Calculated properties

crystal; symmetry; method; calculated Eg [eV]; expt.
ZrTiO4; P2/c, No. 13; r2SCAN; 3.2; ZrTiO4 (alloy, Pbcn): band gap 3.65 eV (diffuse reflectance at room temperature)